Calculated properties

| Crystal | Space group | Case | Method | Remark | Result | experiment |
|---|---|---|---|---|---|---|
| monoclinic SrNi₂F₆ | C2/m | - | PBEsol | - | onset of strong absorption (10 per μm) 5.010 eV; reflectance at 589 nm 4.121 %; refractive index at 589 nm 1.501; extinction coefficient at 589 nm 0.084; refractive index at 193 nm 1.643; extinction coefficient at 193 nm 0.282 | - |
| tetragonal CrB | I41/amd | - | BEEF-vdW | - | volume 8 Å³ per atom | CrB (Cmcm): volume 8.55 Å³/atom (diffraction) |
| SrRh6GeAs3 | P-6m2 | neutral Sr interstitial, 33-atom cell | SG4 | - | density of states within about 0.4 eV of the Fermi level 0.457 states/eV per atom | - |
| MgGeP2 | I-42d | Te substituting for P, 1 in 16 | r2SCAN | - | lattice constant a 5.786 Å; lattice constant c 10.81 Å; mean distance from the doped site to its 4 nearest neighbours 2.732 Å; change in volume per atom 2.470 % | - |
| tetragonal Ti₆CuZn | P4/mmm | Pd atom occupying a Cu lattice site (Pd_{Cu}), on 1 of 4 sublattice sites | HSE06 | - | density of states within about 0.4 eV of the Fermi level 0.912 states/eV per atom | - |
| Sn4SbAs3S2Te8 | Cm | - | rev-vdW-DF2 | - | mean distance from Sb to its 6 nearest neighbours 3.077 Å; mean distance from As to its 6 nearest neighbours 2.967 Å | - |
| monoclinic InGa₇P₆Sb₂ | Pm | Te atom occupying a Sb lattice site (Te_{Sb}) (next to 3 Ga and 1 In), on 1 of 4 sublattice sites | optPBE-vdW | doubtful: it includes the strain energy of another functional's geometry | substitution energy 0.2 eV | - |
| tetragonal V₅Mo₄Rh | P4/mmm | - | HSE06 | - | density of states within about 0.2 eV of the Fermi level 0.478 states/eV per atom | - |
| monoclinic Y₃RhNi | P2₁/m | (010) surface plane, t_film = 5.9 Å | PBEsol | - | density of states within about 0.2 eV of the Fermi level 0.803 states/eV per atom | - |
| cubic Sc₂Ir | Fd-3m | Hf atom occupying a Sc lattice site (Hf_{Sc}) (6-fold site), on 1 of 16 sublattice sites | TM | - | substitution energy -0.3 eV | - |
| orthorhombic In₄GaTe₅ | Immm | (010) surface plane, t_film = 6.1 Å | HSE06 | doubtful | density of states within about 0.2 eV of the Fermi level 0.266 states/eV per atom | - |
| trigonal LaCuS₂ | P3m1 | (11-20) surface plane, t_film = 8.1 Å | TASK | - | calculated smallest direct gap 2.451 eV | - |
| MgPt2Al | P4/mmm | (110) surface, 10.2 Å film | LDA | - | density of states within about 0.2 eV of the Fermi level 0.391 states/eV per atom | - |
| triclinic Au₄SiGeO₆ | P1 | - | MACE-MPA-0 (machine-learned potential) | doubtful: it relaxed to a cell whose proportions differ from the given one's by over 8% | transverse speed of sound in a polycrystal 1.406 km/s; elastic Debye temperature 188.5 K | - |
| rhombohedral Co₂CuSn₄ | R-3m | - | PBEsol | - | energy of formation -0.1 eV per atom | - |
| orthorhombic Ba₂Rh₅Ge₄ | Fmmm | neutral antisite Rh on the Ge sublattice (Rh_{Ge}), cell size N_atoms = 33 | r2SCAN | - | density of states within about 0.4 eV of the Fermi level 0.414 states/eV per atom | - |